{"formula": "NaBaIn2GaP4", "sg": "P-42m", "case": "-1.5% uniaxial strain along [001]", "xc": "GGA-PBE", "remark": "doubtful", "density of states within about 0.2 eV of the Fermi level [states/eV per atom]": 0.050}
{"formula": "GaGe11 (gallium germanide)", "sg": "Cm, No. 8", "xc": "LDA", "theoretical band gap [eV]": 0.00}
{"formula": "Pb3Ga5 intermetallic", "sg": "C222, No. 21", "xc": "GGA-PBEsol", "density of states within about 0.2 eV of the Fermi level [states/eV per atom]": 0.421}
{"formula": "Pt2Pd2GeSi", "sg": "Cm", "case": "-2.4% uniaxial strain along [010]", "xc": "PET-MAD-S 1.6 (machine-learned potential)", "remark": "doubtful", "energy relative to the unstrained cell [meV/atom]": 1.490, "uniaxial stress, positive in tension [GPa]": -1.168}
{"formula": "Zn3SSe2", "sg": "I-4m2", "case": "-3% uniaxial strain along [001]", "xc": "GGA-PBEsol", "mean transverse strain [%]": 1.162}
{"formula": "Ti2CN", "sg": "Pmm2, No. 25", "xc": "PW91", "density of states within about 0.2 eV of the Fermi level [states/eV per atom]": 0.742, "mean Fermi velocity [10⁵ m/s]": 2.301}
{"formula": "hcp Zn", "sg": "P63/mmc, No. 194", "xc": "SevenNet-l3i5 (machine-learned potential)", "volume [Å³ per atom]": 15.5, "expt.": "volume = 15.21 Å³/atom (diffraction)"}
{"formula": "WVC2", "sg": "Pmm2", "xc": "GGA-PBE", "density of states within about 0.2 eV of the Fermi level [states/eV per atom]": 0.750, "mean Fermi velocity [10⁵ m/s]": 2.914}
{"formula": "ordered CsCdCl1.5I1.5", "sg": "P-4m2, No. 115", "xc": "GGA-PBE", "theoretical smallest direct gap [eV]": 0.762}
{"formula": "LuGaAl2O6 (lutetium gallium aluminum oxide)", "sg": "R3, No. 146", "case": "+2.4% biaxial strain parallel to (10-10)", "xc": "HSE06@PBE", "theoretical band gap [eV]": 5.16}
{"formula": "ordered In0.4Al0.6P0.4As0.6", "sg": "Imm2, No. 44", "case": "same cell size and shape as Ga2Al3P2As3", "xc": "revPBE+D3(BJ)", "remark": "doubtful", "mean electron mass [electron masses]": 0.32}
{"formula": "ilmenite TiFeO3", "case": "+2% uniaxial strain parallel to [0001]", "xc": "GGA-PBEsol", "volume [Å³ per atom]": 10.2, "expt.": "unstrained TiFeO3 (R-3): volume = 10.53 Å³/atom (diffraction)"}
{"formula": "W3N8 (tungsten nitride)", "sg": "Cmmm, No. 65", "xc": "GGA-PBE", "volume [Å³ per atom]": 12.3}
{"formula": "TiTaRu2 intermetallic", "sg": "Fm-3m, No. 225", "xc": "PET-MAD-S 1.6 (machine-learned potential)", "remark": "without LO-TO splitting", "top optical phonon [cm⁻¹]": 242}
{"formula": "AuAg2Bi2 intermetallic", "sg": "Cmce, No. 64", "case": "-2.4% biaxial strain parallel to (100)", "xc": "r²SCAN", "lattice constant a [Å]": 11.10, "lattice constant b [Å]": 8.543, "lattice constant c [Å]": 4.848, "density [g/cm³]": 12.00, "mean distance to the nearest neighbour [Å]": 2.906, "shortest distance from Ag to its first shell of neighbours [Å]": 2.803}
{"formula": "wurtzite MgSe", "sg": "P63mc", "case": "+4.5% biaxial strain in the (11-20) plane", "xc": "HSE03", "theoretical smallest direct gap [eV]": 2.942, "expt.": "unstrained MgSe (zincblende, F-43m): band gap = 4.0 eV"}